DFT results

formula  space group  case  method  V/N [A^3/atom]  observed
LiSc₄AlO₈  P6₃mc  no spin  r²SCAN+U  11.2  -
ZrTi2Mo18Se24  P-1  -  DFT-r2SCAN  21.1  -
CsMnO2  I41/amd  -  r²SCAN+U  20.0  -
Ti₂GeO₂  Pmmn  -  DFT-r2SCAN  11.7  -
Ca₂ZnP₂  Cmc2₁  -  DFT-r2SCAN  21.9  -
Cu₃O₄  Pnnm  -  DFT-r2SCAN  11.3  -
Y2Pt2Te5  P-1  -  r²SCAN+rVV10  29.8  -
Zn₃In₄Te₉  C2  -  r²SCAN+rVV10  32.9  -
Pt9Si  Cmcm  -  DFT-r2SCAN  15.4  -
Ti₄MnBi₂  I4/mcm  -  DFT-r2SCAN  20.0  -
InTa₃N₆  Amm2  no spin  DFT-r2SCAN  13.5  -
SnMo₂Se₅  P6₃mc  -  r²SCAN+rVV10  23.5  -
NaInSnO₄  Pmc2₁  -  DFT-HSE06  12.3  -
YZn₄Ge₂  P4₂/mnm  -  DFT-r2SCAN  17.4  -
Cs2Ag3ZrF12  C2  -  DFT-r2SCAN  19.6  -
Rh₂Nb₄O₁₅  C2/c  -  DFT-r2SCAN  11.6  -
MnAs  P6₃/mmc  -  DFT-r2SCAN  17.9  MnAs (Pnma): volume 16.73 Å³/atom (diffraction)
SrCo₂O₄  Pmmn  no spin  r²SCAN+U  11.5  -
HfW₄C₅  R3̄m  -  DFT-r2SCAN  10.8  -
Cu2TiO3(SeO3)  P-1  -  r²SCAN+rVV10  11.9  -
Ti₂O₃(SO₄)  C2/c  -  r²SCAN+rVV10  10.9  -
Pd₃S₈  R3̄  -  DFT-r2SCAN  18.3  -
Cs₃NaAu₄  I4̄3m  -  DFT-r2SCAN  36.9  -
Mo2Mn3Si  P63/mmc  -  DFT-r2SCAN  13.0  -
LaMnRhO₄  Pnma  -  r²SCAN+U  12.2  -
Ni₂MoO₅  P1̄  -  r²SCAN+U  11.7  -
In₂SiF₆  Fm3̄m  -  r²SCAN+rVV10  16.1  -
Ni₈ZnSi₂  Immm  -  DFT-r2SCAN  11.0  -
CuBeO₂  P4₂/mmc  -  r²SCAN+U  8.7  -
Sc₂TiSb₂S₈  C2/m  -  HSE06+D3  22.9  -
VMoC  P4/nmm  -  DFT-r2SCAN  11.5  -
KBa₅Fe₇O₁₆  I4̄  -  r²SCAN+U  19.5  -